Calculated properties

RbPBr6 in C2/m, in the RbPCl6 lattice by GGA-PBEsol → mean distance to the nearest neighbour 2.473 Å, mean distance from the Br site to its first shell of neighbours 2.333 Å
Ba3Sr3As2PBr3 in Cm, +3.6% biaxial strain in the (010) plane by HSE → calculated smallest direct gap 2.034 eV
La3YBi4 in Cmmm, +4.5% shear strain between [100] and [001] by GGA-PBEsol → lowest optical phonon at the zone centre (negative if imaginary) 44.18 cm⁻¹
AlZnNi3Ca in P2/m, -1.5% [100] uniaxial strain, lateral dimensions fixed by PET-OMat-S (machine-learned potential) → energy relative to the unstrained cell 1.836 meV/atom, uniaxial stress, positive in tension -2.648 GPa
Al4Sc3Ge2 in P-62m by GGA-PBEsol → elastic constant C33 137.9 GPa, elastic constant C44 64.20 GPa, Poisson's ratio (Hill average) 0.257, longitudinal speed of sound in a polycrystal 6.335 km/s, transverse speed of sound in a polycrystal 3.623 km/s, elastic Debye temperature 460.3 K
CdPbSTe in R3m by AFQMC → cohesive energy 2.860 eV/atom
Ni2Ag2CaSrSi4 in C222 by MACE-MPA-0 (machine-learned potential) (remark: without LO-TO splitting) → top optical phonon 367 cm-1
ZnCuAuPd in Pmmm by GGA-PBEsol → phonon-limited resistivity at 300 K 4.9 μΩ cm
BaCaBiBr in R-3m by LDA (remark: doubtful) → hole mass (harmonic mean over directions) 1.255 m_e
hcp ruthenium in P6_3/mmc, uniaxial [0001] strain of +3% by HSE → density of states within about 0.2 eV of the Fermi level 0.650 states/eV per atom, mean Fermi velocity 8.085 10⁵ m/s, uniaxial stress, positive in tension 18.01 GPa
Tl2SrBa2AsP3 in Cm, in the Ba2SrIn2AsP3 lattice by HSE → calculated smallest direct gap 0.475 eV
lime (calcium oxide), uniaxial [110] strain of -1.5% by LDA → energy relative to the unstrained cell 2.023 meV/atom, uniaxial stress, positive in tension -3.247 GPa
CuW3 in Immm by r²SCAN → electron-phonon coupling constant λ 0.622, electrons' mean free path at 300 K 4.380 nm
FeBa2O2F2 in I4/mmm by HSE (remark: doubtful) → calculated band gap 1.95 eV
Bi2Ca3Ba2O2 in P-4m2 by HSE (remark: doubtful: the cell and its end members may not have kept one structure) → energy of mixing from Ba5Bi2O2 and Ca5Bi2O2 in the P4/mmm structure 58.27 meV/atom
AlIn4AsP4 in R3m by LDA (remark: doubtful: the gap is so narrow that the bands may be inverted) → mean electron mass 0.04 m_e
ordered Zr0.5Ti0.5Te2 in C2/m, under 1 GPa by r²SCAN+D3(BJ) (remark: without LO-TO splitting) → top optical phonon 254 cm-1
Si in Ia-3, -1.5% uniaxial strain along [001] by r²SCANh → energy relative to the unstrained cell 2.410 meV/atom, uniaxial stress, positive in tension -2.807 GPa
TaZrMn4 in F-43m by GGA-PBEsol → density of states within about 0.2 eV of the Fermi level 1.274 states/eV per atom, spin polarisation near the Fermi level 16.21 %, shear modulus (Hill average) 61.40 GPa, Young's modulus (Hill average) 168.9 GPa, elastic constant C11 309.2 GPa, elastic constant C12 185.1 GPa
PdV5 in Cmmm by r²SCAN → lowest optical phonon at the zone centre (negative if imaginary) 144.2 cm⁻¹
V3Ta2 in Fmmm, under 12 GPa by AM05 → density of states within about 0.2 eV of the Fermi level 1.283 states/eV per atom
Sr2MgS3 in P-3m1 by PET-OMat-S (machine-learned potential) → lowest optical phonon at the zone centre (negative if imaginary) 84.44 cm⁻¹
CdZn4S5 in R3m by v2-sregTM → calculated band gap 1.81 eV; vs experimental value: CdZn4S5 (alloy, F-43m): band gap = 3.25 eV (film, 190 nm, optical absorption)
Mg3ZnCd2Cl6 in C2/m by r²SCAN (remark: doubtful: it relaxed to a cell whose proportions differ from the given one's by over 8%) → mean electron mass 0.20 m_e